Calculated properties

At the r²SCAN+D4 level, monoclinic PBrCl₈ (space group Cm) shows an average volume per atom of 28.5 Å^3/atom.

As measured, Tl3PbCl5 (P41) has a volume of 29.56 Å³/atom (diffraction). At the r²SCAN+rVV10 level, tetragonal Tl₃PbCl₅ (space group P4₁) shows an average volume per atom of 28.5 Å^3/atom.

When PrRuSi (P4/nmm) is measured, the volume is 20.15 Å³/atom (diffraction). According to PBE, tetragonal PrRuSi (space group P4/nmm) has an average volume per atom of 21.1 Å^3/atom.

At the r2SCAN level, TiCoH4 (space group P4/mmm) shows an average volume per atom of 6.1 Å^3/atom.